{"formula": "ScMn2Fe4InSn5", "sg": "Amm2", "xc": "r²SCAN", "volume [Å³ per atom]": 17.6}
{"formula": "Pb2YSbO6", "sg": "C2, #5", "xc": "r²SCAN", "volume [Å³ per atom]": 14.6, "observed": "Pb2YSbO6 (C2/c): volume = 14.33 Å³/atom (300 K, diffraction)"}
{"formula": "orthorhombic Bi2SiO5", "sg": "Cmc21, #36", "xc": "r²SCAN", "volume [Å³ per atom]": 14.0}
{"formula": "Ti4Ir2O", "sg": "Fd-3m", "xc": "r²SCAN", "volume [Å³ per atom]": 14.0}